Th2Te3O11 (P21/c): theory against experiment

Volume
- calculated, r2SCAN: 13.72 Å³/atom
- expt.: 13.53 Å³/atom (293 K, diffraction)